{"formula": "RuCuBi2O6", "sg": "R3", "xc": "DFT-HSE06", "remark": "not the ground state; doubtful", "volume [Å³ per atom]": 13.6}
{"formula": "AlPOTe2Se", "sg": "P1", "xc": "DFT-r2SCAN", "volume [Å³ per atom]": 28.1}
{"formula": "Sc2Ag3", "sg": "I4/mmm", "xc": "HISS", "volume [Å³ per atom]": 19.4}
{"formula": "ScIr3B2", "sg": "P6/mmm", "xc": "DFT-HSE06", "volume [Å³ per atom]": 12.7}
{"formula": "wurtzite CdSe", "sg": "P63mc", "case": "+2% biaxial strain in the (10-10) plane", "xc": "DFT-HSE06", "volume [Å³ per atom]": 29.6, "experimental value": "unstrained CdSe (P63mc): volume = 28.05 Å³/atom (diffraction)"}
{"formula": "MnAl", "sg": "P4/mmm", "case": "at 15 GPa", "xc": "rVV10", "volume [Å³ per atom]": 11.8}
{"formula": "Ca2AsPS6", "sg": "R3", "case": "+1% biaxial strain in the (0001) plane", "xc": "MACE-MPA-0+D3(BJ) (machine-learned potential)", "volume [Å³ per atom]": 23.2}
{"formula": "MgSiO3", "sg": "R3c", "xc": "PET-OMAD-S (machine-learned potential)", "volume [Å³ per atom]": 8.4, "experimental value": "MgSiO3 (Pbca): volume = 10.43 Å³/atom (diffraction)"}
{"formula": "Sc3Pd2Ni", "sg": "P4/mmm", "case": "-3% uniaxial strain along [110]", "xc": "DFT (LDA)", "volume [Å³ per atom]": 16.0}
{"formula": "ordered Sn0.25Si0.25Ge0.5", "sg": "P-4m2", "case": "ε_biax = -2.25% in the (001) plane", "xc": "PET-OMat-S (machine-learned potential)", "volume [Å³ per atom]": 25.0}
{"formula": "TiMoS2Te2", "sg": "P3m1", "xc": "HSE06+D3(BJ)", "volume [Å³ per atom]": 20.5}
{"formula": "ZrHf2TaN4", "sg": "P2/m", "xc": "DFT-PBEsol", "volume [Å³ per atom]": 11.2}